DFT results

At the SCAN level, V6ON5 (I4/mmm) (remark: doubtful: it includes the strain energy of another functional's geometry) shows a formation energy of -0.97 eV atom⁻¹.
At the HSE06+D3(BJ) level, Ti3S3Se2Te (P3m1, #156) (remark: doubtful: it includes the strain energy of another functional's geometry) shows a formation energy of -1.18 eV atom⁻¹.
According to DFT (r2SCAN), ordered Ga0.5Al0.5Se (I4/mcm, #140) has a formation energy of -0.68 eV atom⁻¹.
At the SOGGA11 level, Pb2Zn4SSe5 (P3m1) shows a formation energy of -0.46 eV atom⁻¹.
According to hybrid DFT (HSE06), MgYRh2Ga2 (P-3m1, #164) has a formation energy of -0.89 eV atom⁻¹.
At the DFT (PBEsol) level, ZrRhAs (P4/nmm, #129) shows a formation energy of -0.48 eV atom⁻¹.
According to DFT (PBEsol), Cr3C2 (Cmcm, #63) has a formation energy of -0.18 eV atom⁻¹. In experiments on Cr3C2 (Pnma), the formation enthalpy is -81.1 kJ/mol (298 K, adiabatic oxygen combustion calorimetry).
According to DFT (r2SCAN), CdSb2 (Pa-3, #205) has a formation energy of 0.14 eV atom⁻¹.